anti-NiAs-type NbN by MS2 → volume per atom 10.8 A^3/atom; vs observed: volume 10.55 Å³/atom (diffraction)
CaTaFe₄ (F-43m), +3% isotropic strain within the (001) plane by PBEsol → volume per atom 13.9 A^3/atom
AgAl (P2₁3) by PBE → volume per atom 17.1 A^3/atom; vs observed: AgAl (R-3m): volume 17.18 Å³/atom (diffraction)
ordered Sn₀.₄Si₀.₆ (Cm), +1% isotropic strain within the (001) plane by PET-OMat-S (machine-learned potential) → volume per atom 26.3 A^3/atom
Hf₂TiN₃ (P-3m1), -1.5% isotropic strain within the (0001) plane by PBEsol → volume per atom 10.5 A^3/atom
LiLu₄AlS₈ (F-43m) by optB88-vdW → volume per atom 22.8 A^3/atom
Ag₅CdSn₂ (Pmm2), +2% strain applied along the [100] axis by PET-MAD-S 1.6 (machine-learned potential) → volume per atom 19.5 A^3/atom
fluorite-type SrCl2 (Fm-3m) by PBEsol (remark: doubtful: two programs disagree under PBEsol) → volume per atom 27.5 A^3/atom; vs observed: volume 28.30 Å³/atom (diffraction)